Calculated properties

HSEsol run on TiSn₂S₅Se (space group P3m1), +2.25% uniaxial strain along [0001] (remark: doubtful: the step to a band edge, which was taken from another method's bands, may not hold here) finished: computed min. direct gap = 0.875 eV
DFT (PBE) run on ZrTiSn2S8, sheet finished: IP = 6.47 eV
rSCAN run on Pb3CdSe4 (space group C2/m), +3% biaxial strain in the (100) plane, other dimensions held (remark: doubtful) finished: direction-averaged hole mass mh (harmonic mean) = 0.270 m_0
DFT (PBEsol) run on ordered Sn₀.₆₂₅Ge₀.₃₇₅ (space group P-43m) finished: Hill-averaged Poisson ratio = 0.265, calculated Vickers hardness (empirical relation) = 4.124 GPa, longitudinal acoustic velocity (polycrystalline average) = 3.910 km s⁻¹, transverse acoustic velocity vT in polycrystalline form = 2.212 km s⁻¹, Debye temperature from elastic constants = 235.2 K
PW91 run on SnGeSSe, two-dimensional (2D) nanosheet, +2% uniaxial strain along a shortest lattice vector finished: IP = 4.76 eV
DFT (PBE) run on hexagonal MgB₂ finished: cell volume per atom = 9.6 A^3/atom [lab value: volume 9.68 Å³/atom (diffraction)]
PET-MAD-S 1.6+D3(BJ) (machine-learned potential) run on cinnabar (HgS) (space group P3₂21), -2.25% biaxial strain in the (10-10) plane (remark: without LO-TO splitting) finished: top zone-centre optical mode = 340 cm-1 [lab value: unstrained HgS (cinnabar, P3121): highest zone-centre phonon 347.6 cm⁻¹ (powder, Raman spectroscopy)]
DFT (PBEsol) run on BaSrV2S6 (space group P-6m2) finished: magnetic moment per atom = 0.14 Bohr magnetons per atom
MACE-MPA-0 (machine-learned potential) run on Pt₄GeV (space group P-6m2), -1.2% biaxial strain in the (0001) plane finished: strain energy Es = 4.682 meV atom⁻¹, mean biaxial stress (tension positive) = -4.087 GPa
SCAN run on face-centered cubic Ti finished: incompressibility = 125 GPa [lab value: Ti (phase not stated): bulk modulus 109.4 GPa (100 K, isothermal)]
SCAN run on marcasite-type RuSb₂, -1.2% biaxial strain in the (001) plane finished: cell volume per atom = 20.8 A^3/atom [lab value: unstrained RuSb2 (Pnnm): volume 21.05 Å³/atom (diffraction)]
WC run on Pb₃HfNb₂O₉ (space group Cmmm), -2% biaxial strain in the (001) plane finished: DOS within ~0.4 eV of EF = 0.300 states/eV per atom, strain energy Es = 14.20 meV atom⁻¹, mean biaxial stress (tension positive) = -8.889 GPa
DFT (PBEsol) run on 2H-BaMnO₃ (space group P6₃/mmc), no spin finished: cell volume per atom = 13.0 A^3/atom [lab value: BaMnO3 (P63/mmc): volume 13.54 Å³/atom (diffraction)]
GFN1-xTB (tight binding) run on hexagonal-diamond Ge (space group P63/mmc), +2.4% biaxial strain in the (0001) plane (remark: without LO-TO splitting) finished: top zone-centre optical mode = 218 cm-1 [lab value: unstrained Ge (4-layer polytype, P63/mmc): highest zone-centre phonon 299 cm⁻¹ (powder, Raman)]
PBE+D3(BJ) run on LiH₂N (space group Fddd) (remark: without LO-TO splitting) finished: top zone-centre optical mode = 3418 cm-1 [lab value: LiH2N (I-4): highest zone-centre phonon 3332 cm⁻¹ (asymmetric N-H stretch)]
WC run on GaCl₃, two-dimensional (2D) nanosheet finished: computed min. direct gap = 3.977 eV
AM05 run on HfTaC2 (space group P4/mmm) finished: incompressibility = 302 GPa
r2SCAN+D3(BJ) run on W₂MoReS₈ (space group P3m1), +1.5% shear strain between [1-100] and [0001] finished: DOS within ~0.4 eV of EF = 0.277 states/eV per atom, strain energy Es = 0.225 meV atom⁻¹, shear stress component = 0.268 GPa
DFT (PBE) run on GeC (space group Cm) finished: a-axis lattice constant = 10.94 Å, b lattice parameter = 3.237 Å, lattice parameter c = 8.105 Å, volumetric mass density = 5.627 g/cm^3, average nearest-neighbor distance = 1.870 Å, angle β between the conventional lattice vectors a and c = 119.5 deg
PET-OMat-S (machine-learned potential) run on Ba₁₀As₅ClBr₄ (space group R-3m) finished: G_VRH = 13.57 GPa, VRH Young's modulus = 33.98 GPa, elastic constant C11 = 46.18 GPa, elastic constant C12 = 14.24 GPa, elastic constant C13 = 14.05 GPa, elastic constant C33 = 31.82 GPa
GW (G₀W₀@PBE) run on BiAsSe₂Te (space group R3m) finished: computed min. direct gap = 0.647 eV
HSE06@PBE run on β-PbF₂, +3% shear strain between [110] and [001] finished: computed band gap = 5.73 eV [lab value: unstrained PbF2 (Fm-3m): band gap 5.84 eV (298 K, reflectance)]
DFT (PBEsol) run on SrHfMo₂P₆ (space group Pma2) finished: distance from Sr to its farthest first-shell neighbor = 3.290 Å
GFN1-xTB (tight binding) run on TiMoSe2S2 (space group P-6m2), -2% biaxial strain in the (0001) plane (remark: doubtful: it relaxed to a cell whose proportions differ from the given one's by over 8%) finished: strain energy Es = 6.967 meV atom⁻¹, mean biaxial stress (tension positive) = -3.165 GPa
DFT (r2SCAN) run on NaCl-type AgF finished: cell volume per atom = 14.9 A^3/atom [lab value: volume 14.89 Å³/atom (diffraction)]
DFT (PBE) run on ScGaN2 (space group P3m1) (remark: without LO-TO splitting) finished: top zone-centre optical mode = 601 cm-1
DFT (PBE) run on NbC (space group P63/mmc), on the lattice of NbN finished: incompressibility = 353 GPa [lab value: unstrained NbC (Fm-3m): bulk modulus 296 GPa]
PET-OMAD-S+D3(BJ) (machine-learned potential) run on 2H delafossite CuInO₂, +3.6% biaxial strain in the (0001) plane, other dimensions held finished: lowest optical phonon frequency at Γ (imaginary shown as negative) = 34.88 cm-1
PET-MAD-S 1.6 (machine-learned potential) run on WIrO6 (space group P4/mmm), +1% biaxial strain in the (100) plane finished: cell volume per atom = 13.6 A^3/atom
PET-OMat-S (machine-learned potential) run on Re₃MoO₁₂ (space group Cmmm) finished: cell volume per atom = 13.7 A^3/atom
rev-vdW-DF2 run on SnGeSe2 (space group Pmc21) finished: me* = 0.26 m_0
DFT (r2SCAN) run on TiYO3 (space group P3m1), at 5 GPa finished: magnetic moment per atom = 0.20 Bohr magnetons per atom [lab value: TiYO3 (phase not stated) at ambient pressure: saturation moment per atom 0.168 μB (single crystal, 4.2 K)]